DFT results

AlB2-type NbB2 (P6/mmm), Au substituting for Nb, 1 in 8 / optPBE-vdW / substitutional energy: 5.35 eV
Cs3InF4 (R3m, No. 160) / HSE06 / formation energy: -2.50 eV atom⁻¹
La3Ni2Ge2 (Immm), (010) surface, 8.6 Å film / LDA / density of states N(E) averaged over approximately E_F ± 0.2 eV: 0.824 states/eV per atom
vanadium dioxide, (110) thin film, thickness ≈ 13 Å, Se substituted for the outermost O / HSE06 / calculated band gap: 0.00 eV
La2Ir3CuP4 (C222), Ag substituting for Ir (4-fold site), 1 in 9 / r2SCAN / a-axis lattice constant: 6.039 angstrom / cell parameter along the b axis: 6.028 angstrom / length of lattice vector c: 9.518 angstrom / average distance from the impurity site to the 4 nearest atoms: 2.635 angstrom / change in average atomic volume: 1.464 %
Mg4Ag5Bi (P4/mmm), (110) surface, 4.8 Å film / r²SCAN+D4+SOC (remark: doubtful) / density of states N(E) averaged over approximately E_F ± 0.2 eV: 0.360 states/eV per atom
dicalcium plumbide(100) surface (Pnma, No. 62), slab thickness = 11.0 Å / HSE06 / calculated direct gap E_g,dir: 0.909 eV [experiment: bulk Ca2Pb (Pnma): band gap 0.46 eV (temperature dependence of resistivity)]
LiNbIrAl (F-43m) / r2SCAN / formation energy: -0.75 eV atom⁻¹